We ran DFT (r2SCAN) on Al1 In5 P6 (space group P31m, no. 157) and found that its mean electron effective mass is 0.11 m_e.

We ran r2SCAN+D3(BJ) on C12H10Br2CdN2O4 (space group P-1, no. 2) (remark: doubtful) and found that its mean electron effective mass is 6.55 m_e.

We ran DFT (LDA) on As2 Ba3 S8 (space group P-3m1, no. 164) (under biaxial strain of -1.5% in the (0001) plane) and found that its mean electron effective mass is 0.36 m_e.

We ran DFT (r2SCAN) on Mg6 O8 Sn1 (space group Fm-3m, no. 225) (under biaxial strain of +1.5% in the (001) plane) and found that its mean electron effective mass is 0.36 m_e.

When disodium selenate (space group Cmcm, no. 63) is calculated with DFT (LDA), the mean electron effective mass is 0.52 m_e.

We ran DFT (r2SCAN) on B2 Ga1 Lu1 O6 (space group R-3, no. 148) (under biaxial strain of -1.5% in the (0001) plane) and found that its mean electron effective mass is 0.59 m_e.

When C3H20N4Se10 (space group Fmm2, no. 42) (using the C3H20N4S10 cell parameters) is calculated with rVV10, the mean electron effective mass is 0.90 m_e.

When Br6 Cd1 Sb1 Tl1 (space group P312, no. 149) is calculated with DFT-PBEsol, the mean electron effective mass is 1.03 m_e.

We ran DFT (LDA) on Ga2 Hg1 S2 Se2 (space group P1, no. 1) and found that its mean electron effective mass is 0.13 m_e.

We ran DFT (r2SCAN) on Ba2 O2 Pb1 S2 (space group P2_1/m, no. 11) and found that its mean electron effective mass is 0.47 m_e.

We ran AK13 on Al2 Mg3 S6 (space group R3, no. 146) and found that its mean electron effective mass is 1.52 m_e.

When C5H4P2O3Se2 (space group P-1, no. 2) is calculated with TASK (remark: doubtful), the mean electron effective mass is 2.75 m_e.

When Ge2 Ni1 Pt1 Ti2 (space group R3m, no. 160) is calculated with DFT-PBEsol (remark: doubtful: two programs disagree under PBEsol), the mean electron effective mass is 2.38 m_e.

We ran DFT-PBEsol on F6 Mn2 Pb1 (space group P-31m, no. 162) and found that its mean electron effective mass is 0.63 m_e.

We ran N12 on Ga1 H5 Na2 (space group P4/mmm, no. 123) (using the Na2AlH5 cell parameters) and found that its mean electron effective mass is 0.39 m_e.

We ran DFT (r2SCAN) on N6 Sb4 Se1 (space group Pnnm, no. 58) and found that its mean electron effective mass is 0.29 m_e.

When BSe (space group R-3m) (at 1 GPa) is calculated with TASK, the mean electron effective mass is 0.35 m_e.

When Al1 Na1 O6 Zr2 (space group Pmm2, no. 25) is calculated with DFT-PBEsol, the mean electron effective mass is 0.49 m_e.

We ran hybrid DFT (HSE06) on Cd1 Li2 Se3 Si1 Te1 (space group Cm, no. 8) and found that its mean electron effective mass is 0.20 m_e.

We ran DFT-PBEsol on Mg4 Pb1 S3 Se2 (space group I4mm, no. 107) and found that its mean electron effective mass is 0.38 m_e.

We ran LAK on Bi2O2Se (space group I4/mmm) (-0.75% uniaxial strain along [100]) (remark: doubtful: the result may have an error that comes from the set-up or the analysis) and found that its mean electron effective mass is 0.20 m_e. Experimentally, unstrained Bi2O2Se (tetragonal anti-ThCr2Si2 type, I4/mmm) has an electron mass of 0.17 m_e (single crystal, in the basal plane, Shubnikov-de Haas).

We ran GLLB-SC on CsLiTeBr4Cl2 (space group C2) (at 8 GPa) (remark: doubtful) and found that its mean electron effective mass is 1.30 m_e.

When O6 Pt1 Sr2 Zr1 (space group I4/m, no. 87) is calculated with WC (remark: doubtful), the mean electron effective mass is 0.43 m_e.

We ran DFT (LDA) on methane (space group I-43m, no. 217) (pressure: 1 GPa) and found that its mean electron effective mass is 0.63 m_e.